Simulation summary

spinel ZnFe2O4
functional: revPBE+D3
remark: without LO-TO splitting
ω_max(Γ): 608 1/cm
experiment: highest zone-centre phonon = 647 cm⁻¹ (spinel, 300 K, Raman spectroscopy)

FeO [Fm-3m]
functional: rev-vdW-DF2
computed bandgap: 0.0 eV

body-centered cubic Na
functional: r2SCAN
unit-cell edge length a: 4.217 angstrom
experiment: a = 4.3 Å (298 K)

CsCeCdSe3 [#63]
functional: vdW-DF2
heat of formation: -1.5 eV atom⁻¹

monoclinic GeP [C2/m]
functional: PBE+D3
unit-cell edge length a: 14.461 angstrom
unit cell dimension b: 3.674 angstrom
unit-cell parameter c: 8.984 angstrom
angle β between lattice vectors a and c: 97.44 degrees
experiment: a = 15.195, b = 3.634, c = 9.194 Å (single crystal, single-crystal X-ray diffraction, on the paper's own axes)

3R-CuCrO2
functional: r2SCAN+rVV10
remark: the highest polar mode's
νTO(Γ): 698 1/cm

orthorhombic CaTa2O6
functional: revPBE
unit-cell edge length a: 11.275 angstrom
unit cell dimension b: 7.615 angstrom
unit-cell parameter c: 5.468 angstrom
experiment: a = 11.068, b = 7.505, c = 5.378 Å (diffraction, on the paper's own axes)

thortveitite-type Mn2P2O7 [#12]
functional: r2SCAN+D4
computed bandgap: 3.6 eV